DFT results

Measurements on Cr2Se3 (R-3) find an ordered moment of 2.6 μB (for Cr, 6.5 K, quoted from the magnetic structure study of Adachi et al.). HSE06 hybrid DFT predicts that Cr2Se3 (dichromium triselenide) [R-3c] has a largest spin moment on one atom of 3.153 μB.
PBEsol+SOC gives PrGaSe2 [Pm] a largest spin moment on one atom of 1.889 μB and a largest orbital moment on one atom, in size of 1.677 μB.
vdW-DF-cx gives Rb4RuO4 [C2/m] a largest spin moment on one atom of 1.234 μB.
mBEEF gives TiAgCl6 [P-1] a largest spin moment on one atom of 0.353 μB.
HSE06 hybrid DFT gives CrWCl2F4 [C2/m] a largest spin moment on one atom of 3.254 μB.
M06-SX gives IrPdO4 [Cmmm] (+0.75% biaxial strain in the (001) plane) a largest spin moment on one atom of 0.754 μB.
HISS predicts that V2PtS2Se4 [P3m1] has a largest spin moment on one atom of 1.877 μB.
DFT-LDA predicts that AgScMnCl6 [P312] (cell parameters taken from KScMnCl6) has a largest spin moment on one atom of 4.300 μB.
PBEsol+U predicts that EuAgSeF [P4/nmm] (+3% uniaxial strain along [110]) has a largest spin moment on one atom of 6.738 μB.
DFT-LDA gives SnMn2S6 [P-3m1] a largest spin moment on one atom of 2.892 μB.
r²SCAN0 predicts that M'-gadolinium tantalate (ε_biax = +2% in the (001) plane) has a largest spin moment on one atom of 6.960 μB, an energy relative to the unstrained cell of 8.390 meV/atom and a mean in-plane stress, positive in tension of 5.149 GPa.
vdW-DF-C09 gives NaOsF6 [R-3m] a largest spin moment on one atom of 2.013 μB.